| compound | symmetry | system | method | remark | static dielectric constant | experiment |
|---|---|---|---|---|---|---|
| Ba2YNbO6 | Fm-3m | +1.5% biaxial strain in the (110) plane | PBE | doubtful | 123.2 | unstrained Ba2YNbO6 (Fm-3m): static permittivity = 29 (ceramic, 300 K, at 4.9 GHz) |
| LaH2F | P6/mmm | - | PBEsol | doubtful | 15.3 | - |
| AlN | - | under an applied pressure of 3 GPa | PBE | - | 8.6 | AlN (P63mc) at ambient pressure: static permittivity = 8.8 (at 10 GHz) |
| Zn<sub>2</sub>MgTe<sub>3</sub> | P3m1, trigonal | - | PBEsol | - | 10.4 | - |
| CaF2 | Pmc21 | +1.12% shear strain between [100] and [010] | PBE | - | 9.1 | unstrained CaF2 (Fm-3m): static permittivity = 6.76 (at 0.1 MHz) |
| ZrSnO<sub>3</sub> | R3m, rhombohedral | +0.5% biaxial strain parallel to (0001) | PBEsol | - | 25.6 | - |
| ordered GaP<sub>0.5</sub>As<sub>0.5</sub> | Pmn2<sub>1</sub>, orthorhombic | +1% biaxial strain parallel to (001) | PBEsol | doubtful | 14.3 | - |
| CuBS2 | I-42d | - | PBEsol | - | 9.7 | - |
| NaCl-type LiH | - | +1% [111] uniaxial strain | LDA | - | 14.3 | unstrained LiH (Fm-3m): static permittivity = 12.9 |
| ordered MoS<sub>0.5</sub>Se<sub>1.5</sub> | P3m1, trigonal | +0.75% biaxial strain parallel to (0001) | PBE+D3(BJ) | doubtful | 14.5 | - |
| demicheleite-(I) (BiSI) | Pnma | - | PBE+D3(BJ) | - | 36.4 | - |
| ordered Ba<sub>0.5</sub>Sr<sub>0.5</sub>F<sub>2</sub> | P4/nmm, tetragonal | +0.5% biaxial strain parallel to (001) | PBEsol | - | 8.0 | - |